[DFT (PBEsol)] Ti2CN [R-3m]: density ρ = 5.273 g/cm^3, ⟨d_NN⟩ = 2.122 Å, unit cell dimension a = 3.001 Å, unit cell dimension c = 14.74 Å, ⟨d_NN⟩ (Ti site, 6-fold coordination) = 2.124 Å
[DFT (r2SCAN)] Fe3CoMn3 [Cm], (100) in-plane biaxial strain of -0.5% (remark: doubtful): D(E) averaged from about 0.2 eV below to about 0.2 eV above E_F = 1.451 states/eV per atom, energy difference ΔE with respect to the unstrained lattice = 0.719 meV per atom, half-trace of the in-plane stress tensor (compression negative) = -2.324 GPa
[HSE06@PBE] ordered Mg0.5Zn0.5S [P3m1]: calculated lowest direct bandgap = 3.468 eV
[DFT (r2SCAN)] HfZrGe2O8 [P2], +0.5% biaxial strain in the (100) plane: largest Hf–ligand distance in the first coordination shell = 2.079 Å, relative change in the (100) interplanar spacing = -0.582 %
[DFT (PBE)] cristobalite-type BPO4 [I-4], (001) in-plane biaxial strain of -1%: lowest zone-center optical phonon frequency (negative if imaginary) = 222.9 cm^-1, average high-frequency dielectric constant = 2.609, isotropically averaged refractive index n(λ → ∞) = 1.615, birefringence (n_e − n_o) = 0.011; vs experimental value: unstrained BPO4 (I-4): size of the birefringence 0.0052 (at 1014 nm); unstrained BPO4 (high-cristobalite type, I-4): refractive index 1.597 (at 589 nm, mean index); unstrained BPO4 (tetragonal I-4): electronic permittivity 2.7 (single crystal, in the basal plane, 300 K, FTIR reflectivity)
[DFT-LDA] MnNiP [P-62m], -3.6% biaxial strain in (0001), no Poisson relaxation: magnetic moment per atom = 0.00 μB/atom
[DFT (PBEsol)] ordered MgS0.5Se0.5 [P3m1]: E_f = -1.31 eV atom⁻¹
[MEAM (force field)] Si5C3 [Cm], [001], [010] shear strain component = +0.75%: energy difference ΔE with respect to the unstrained lattice = 0.202 meV per atom, shear stress τ = 0.683 GPa